Simulation summary

Al4P2AsSb (Pmm2, #25), -1% uniaxial strain along [010] by DFT-LDA => V/N 22 Å3/atom
brookite TiO2 (Pbca), -4.5% biaxial strain in the (001) plane by GFN1-xTB (tight binding) => V/N 9 Å3/atom [lab value: unstrained TiO2 (Pbca): volume = 10.72 Å³/atom (diffraction)]
Li2Ta2P3Cl3 (Amm2) by GGA-PBE => V/N 19 Å3/atom
Fe6GaAs (P-6m2, #187), spins ferromagnetic by GGA-PBE => V/N 12 Å3/atom
CuInPCl (I2_12_12_1, #24), +2% biaxial strain in the (001) plane by GGA-PBEsol => V/N 23 Å3/atom
Cr2AlB2 (Cmmm, #65) by GGA-PBE => V/N 9 Å3/atom
Sc2AlN3 (I4/mmm, #139) by GGA-PBE => V/N 11 Å3/atom
SrCaPb2O6 (P4/mmm, #123) by GGA-PBEsol => V/N 15 Å3/atom
FeCoPtNi (Pmmm) by PW91 => V/N 13 Å3/atom
B3N2P (P3m1, #156) by PET-OMat-S (machine-learned potential) => V/N 8 Å3/atom
Ga2CO (P3m1, #156) by r²SCAN => V/N 12 Å3/atom
MoTiN2 (P4/mmm) by DFT-LDA => V/N 9 Å3/atom
Bi2SbSe3 (P3m1, #156) by PET-OMAD-S+D3(BJ) (machine-learned potential) => V/N 27 Å3/atom
Pb2RuTaO6 (P4/mmm, #123) by MACE-MPA-0 (machine-learned potential) => V/N 13 Å3/atom
δ-gallium selenide (P6_3mc, #186) by MACE-MPA-0+D3(BJ) (machine-learned potential) => V/N 25 Å3/atom [lab value: volume = 24.41 Å³/atom (diffraction)]
Cd5ZnS3Se3 (P3m1, #156) by DFT-LDA => V/N 24 Å3/atom
PtNiSi2 (Pmn21), +1.6% biaxial strain in the (100) plane by GGA-PBE => V/N 14 Å3/atom
PbSnSeTe (R3m, #160), -2.4% biaxial strain in the (0001) plane by TPSS => V/N 30 Å3/atom
Al4TeSe2S (P3m1, #156) by DFT-LDA => V/N 25 Å3/atom
InGaSSe (P3m1), +1.5% biaxial strain in the (0001) plane by PBE+D3(BJ) => V/N 26 Å3/atom
Ti3Co3Si2Ge (P-6), +2% biaxial strain in the (0001) plane by CHGNet 0.3.0 (machine-learned potential) => V/N 14 Å3/atom
YScAlN3 (C2/m, #12), at 6 GPa by GGA-PBE => V/N 11 Å3/atom
KI (Cmcm) by rev-vdW-DF2 => V/N 41 Å3/atom [lab value: KI (Fm-3m): volume = 43.78 Å³/atom (diffraction)]
L12 TiPt3 (Pm-3m), -0.5% biaxial strain in the (110) plane by MEAM (force field) => V/N 15 Å3/atom [lab value: unstrained TiPt3 (Pm-3m): volume = 14.80 Å³/atom (diffraction)]